DFT results

According to DFT-r2SCAN, AgInTe2 [R3m, rhombohedral] has a volume of 34.4 Å³ per atom. As measured, AgInTe2 (I-42d) has a volume of 33.02 Å³/atom (diffraction).
At the DFT-HSE06 level, Be2Si7S16 [I-42m, tetragonal] shows a volume of 23.2 Å³ per atom.